{"formula": "ordered InP0.5As0.5", "sg": "#156", "xc": "SCAN", "volume [Å³ per atom]": 26.8}
{"formula": "FeMnMo2", "sg": "#123", "xc": "DFT-PBEsol", "volume [Å³ per atom]": 13.0}
{"formula": "Al2Hf3Ba3P2", "sg": "#115", "xc": "DFT-PBE", "volume [Å³ per atom]": 35.1}
{"formula": "NiTiGe", "sg": "#62", "xc": "DFT-PBEsol", "volume [Å³ per atom]": 13.5}
{"formula": "Sr2ZrTiO6", "sg": "Amm2", "xc": "MACE-MPA-0 (machine-learned potential)", "volume [Å³ per atom]": 13.6}
{"formula": "cubic KCdF3", "sg": "Pm-3m", "case": "at 3 GPa", "xc": "DFT-PBEsol", "volume [Å³ per atom]": 16.1, "experimental value": "KCdF3 (Pnma) at ambient pressure: volume = 16.13 Å³/atom (diffraction)"}
{"formula": "Si7C", "sg": "P-43m", "xc": "DFT (LDA)", "volume [Å³ per atom]": 16.9}
{"formula": "GaGdO3", "sg": "#161", "xc": "DFT-PBEsol", "volume [Å³ per atom]": 11.2}